Computed values

Q: What does r2SCAN+rVV10 give for TaNi2Te3 (space group P21/m)?
A: The atomic volume is 22.8 Å3/atom.

Q: What does r2SCAN+rVV10 give for AcBiOTe2 (space group R-3m, #166)?
A: The atomic volume is 30.0 Å3/atom.

Q: What does r2SCAN give for NaBr2 (space group C2/m)?
A: The atomic volume is 30.4 Å3/atom.

In experiments on Cs3BP2 (C2/c), the volume is 36.78 Å³/atom (diffraction).
Q: What does PBE give for Cs3BP2 (space group C2/c, #15)?
A: The atomic volume is 39.8 Å3/atom.

Task: estimate the r2SCAN result for ThPt5Si (space group R-3m, #166).
Answer: atomic volume 17.5 Å3/atom

Measurements on BaSF (C2/m) find a volume of 22.68 Å³/atom (293 K, diffraction).
Q: What does r2SCAN give for BaSF (space group Cmce, #64)?
A: The atomic volume is 23.8 Å3/atom.

Q: What does r2SCAN+rVV10 give for Ag2FeSnSe4 (space group Pmn21, #31)?
A: The atomic volume is 25.9 Å3/atom.

Task: estimate the LAK result for CaBe2P2 (space group P-3m1, #164).
Answer: atomic volume 16.1 Å3/atom

In the lab, V2O5 (Pmmn) shows a volume of 12.80 Å³/atom (292 K, diffraction).
Q: What does r2SCAN give for V2O5 (vanadia) (space group P-3m1, #164) (NM calculation)?
A: The atomic volume is 19.2 Å3/atom.

Q: What does r2SCAN0 give for Ra2MgF6 (space group I4/mmm, #139)?
A: The atomic volume is 15.5 Å3/atom.

Q: What does PBE give for Cs2SiTe3 (space group C2/m)?
A: The atomic volume is 50.3 Å3/atom.

Task: estimate the r2SCAN+U result for Li2V5O13 (space group P1, #1).
Answer: atomic volume 13.7 Å3/atom

Q: What does r2SCAN+rVV10 give for Mn(OH)Br (space group P63mc, #186)?
A: The atomic volume is 14.4 Å3/atom.

Q: What does r2SCAN give for wurtz-stannite Ag2HgGeS4 (space group Pmn21)?
A: The atomic volume is 23.1 Å3/atom.

Q: What does r2SCAN+rVV10 give for Sc2ZrAs2Se2 (space group P2/c)?
A: The atomic volume is 22.8 Å3/atom.

Q: What does HSE06 give for Sr2NiPoO6 (space group Fm-3m)?
A: The atomic volume is 13.2 Å3/atom.